First-principles data

WC gives Zr2IrRu3 (R-3m) (ε_biax = +1.5% in the (0001) plane, all other strains zero) (remark: doubtful: the average over energy may be far from the value at the Fermi level itself, and can even change the other way) a DOS within ~0.2 eV of E_F of 1.191 states/eV per atom.
PBEsol gives AgCd6Sn (P4/mmm) (remark: doubtful) a DOS within ~0.2 eV of E_F of 0.322 states/eV per atom.
AM05 predicts that Pd2B (Pnnm) (+2.25% (001) biaxial strain) has a DOS within ~0.2 eV of E_F of 0.286 states/eV per atom.
PBEsol+SOC predicts that Mn2Cu2N (P4/mmm) has a DOS within ~0.2 eV of E_F of 0.685 states/eV per atom, a maximum atom-resolved spin moment of 3.611 μB and a maximum on-site orbital magnetic moment (absolute value) of 0.015 μB.
HSE03 predicts that TaNi2B4 (Immm) (external pressure of 1.5 GPa) has a DOS within ~0.2 eV of E_F of 0.279 states/eV per atom.
MS0 predicts that Co2PtGeSi2 (P4/mmm) has a DOS within ~0.2 eV of E_F of 0.559 states/eV per atom.
TM gives Ta5Cr3 (P4/mmm) a DOS within ~0.2 eV of E_F of 1.149 states/eV per atom.
HSE06 gives Hf5Pt3 (P-4m2) a DOS within ~0.2 eV of E_F of 0.431 states/eV per atom.
OFR2 predicts that WAu2Ni2 (C2/m) (on the lattice of WPt2Ni2) has a DOS within ~0.2 eV of E_F of 0.603 states/eV per atom.
LDA predicts that Ni4Rh5Zn (P4/mmm) has a DOS within ~0.2 eV of E_F of 1.515 states/eV per atom.
PBEsol gives LaYFe2CGe2 (Cm) (ε_[100] = +1%, uniaxial) a DOS within ~0.2 eV of E_F of 0.541 states/eV per atom, an E_strained − E_unstrained of 1.040 meV per atom and a uniaxial stress (tension positive) of 2.090 GPa.
r2SCAN gives CoPt2Cu (P4/mmm) a DOS within ~0.2 eV of E_F of 0.671 states/eV per atom, an average electron speed at the Fermi level of 4.822 10⁵ m/s, a spin polarisation of the electronic states near the Fermi level of -49.48 % and a maximum atom-resolved spin moment of 2.202 μB.
Experimentally, Fe3Ga (Fm-3m) has an ordered moment of 2.5 μB (for Fe). PBEsol+SOC gives D019 Fe3Ga (↑↑↓) a DOS within ~0.2 eV of E_F of 1.382 states/eV per atom, a maximum atom-resolved spin moment of 2.079 μB, a maximum on-site orbital magnetic moment (absolute value) of 0.071 μB and an energy difference E − E(ferromagnetic start) of 197.4 meV per Fe atom.
LAK predicts that ZnY2Pd3 (P4/mmm) (-1% (001) biaxial strain) (remark: doubtful: the k-mesh, or the interpolation on it, may be too coarse) has a DOS within ~0.2 eV of E_F of 0.462 states/eV per atom.
Experiment gives unstrained FeB (Pnma) an ordered moment of 1.1 μB (for Fe, 4 K, magnetisation) and a magnetic anisotropy constant of 0.4 MJ/m³ (an effective constant for the orthorhombic crystal, at room temperature). PBEsol gives FeB (Cmcm) (ε_[010] = +0.5%, uniaxial) a DOS within ~0.2 eV of E_F of 0.815 states/eV per atom, an average electron speed at the Fermi level of 2.494 10⁵ m/s, a spin polarisation of the electronic states near the Fermi level of -53.70 %, a maximum atom-resolved spin moment of 1.194 μB, a MAE per atom (> 0 for easy axis) of 0.029 meV per atom and a MCA energy density (+ easy axis, − easy plane) of 0.599 MJ/m³.
r2SCAN gives FeTi2Te4 (C2/m) a DOS within ~0.2 eV of E_F of 0.801 states/eV per atom, a Hill-averaged shear modulus G_H of 47.81 GPa, a Hill-averaged Young's modulus of 117.2 GPa, a polycrystalline Poisson's ratio ν (Hill average) of 0.226, a polycrystalline longitudinal sound velocity of 4.376 km/s and a v_t (polycrystal) of 2.605 km/s.
r2SCAN gives Fe2CoNi4 (Imm2) (lattice parameters set to Fe2PtNi4 values) a DOS within ~0.2 eV of E_F of 0.903 states/eV per atom, a spin polarisation of the electronic states near the Fermi level of -66.55 % and a maximum atom-resolved spin moment of 3.131 μB.
HSE06 predicts that CrCoPt2 (P4/mmm) (+4.5% (001) biaxial strain) (remark: doubtful: the cells may be in different spin or electronic states, so their differences needn't come from the stated change) has a DOS within ~0.2 eV of E_F of 0.639 states/eV per atom, a spin polarisation of the electronic states near the Fermi level of 10.66 %, a maximum atom-resolved spin moment of 3.578 μB, an E_strained − E_unstrained of 92.15 meV per atom and an average in-plane stress (σ_xx + σ_yy)/2 (tensile > 0) of 5.953 GPa.
r2SCAN gives Hg4SSe3 (C2/m) a DOS within ~0.2 eV of E_F of 0.460 states/eV per atom.
PBEsol gives ScRuZn5 (P4/mmm) (+2.4% (001) biaxial strain) a DOS within ~0.2 eV of E_F of 0.613 states/eV per atom, an E_strained − E_unstrained of 3.409 meV per atom and an average in-plane stress (σ_xx + σ_yy)/2 (tensile > 0) of 1.431 GPa.
rev-vdW-DF2 gives Mo2Se (P-3m1) a DOS within ~0.2 eV of E_F of 0.834 states/eV per atom.
r2SCAN gives Mn2Al (I4/mmm) (-0.5% (110) biaxial strain) a DOS within ~0.2 eV of E_F of 0.917 states/eV per atom, an average electron speed at the Fermi level of 2.280 10⁵ m/s, an E_strained − E_unstrained of 0.804 meV per atom and an average in-plane stress (σ_xx + σ_yy)/2 (tensile > 0) of -2.373 GPa.
PBEsol gives Al2B2NAs3 (Amm2) (on the lattice of Ga2B2NAs3) a DOS within ~0.2 eV of E_F of 0.163 states/eV per atom.
MS2 predicts that Ca2ScVO6 (P4/mmm) has a DOS within ~0.2 eV of E_F of 0.083 states/eV per atom.
HSE06 predicts that Ag2AuIn (P4/mmm) (lattice parameters set to Ni2AuIn values) has a DOS within ~0.2 eV of E_F of 0.200 states/eV per atom and an average electron speed at the Fermi level of 15.80 10⁵ m/s.
SCAN gives CuInOTe (P4/nmm) a DOS within ~0.2 eV of E_F of 0.324 states/eV per atom.
HSE06 predicts that Mn2Al3Ga3 (P2/m) has a DOS within ~0.2 eV of E_F of 0.329 states/eV per atom, a spin polarisation of the electronic states near the Fermi level of -15.07 % and a maximum atom-resolved spin moment of 3.630 μB.
HSE06 gives Cu4Zn3 (Immm) (external pressure of 2.5 GPa) a DOS within ~0.2 eV of E_F of 0.230 states/eV per atom.
r2SCAN gives Ta7In (Cmmm) (external pressure of 9 GPa) a DOS within ~0.2 eV of E_F of 0.724 states/eV per atom.
PBEsol+SOC predicts that W3Pt2 (P6_3/mmc) has a DOS within ~0.2 eV of E_F of 1.092 states/eV per atom.
r2SCAN gives W3Pt (Pm-3n) a DOS within ~0.2 eV of E_F of 0.874 states/eV per atom, a Hill-averaged shear modulus G_H of 110.4 GPa, a Hill-averaged Young's modulus of 296.9 GPa, a single-crystal elastic constant C11 of 615.8 GPa, a single-crystal elastic constant C12 of 170.8 GPa and a single-crystal elastic constant C44 of 66.19 GPa.
MGGAC predicts that Sc4Co2NiZn (R-3m) has a DOS within ~0.2 eV of E_F of 0.640 states/eV per atom.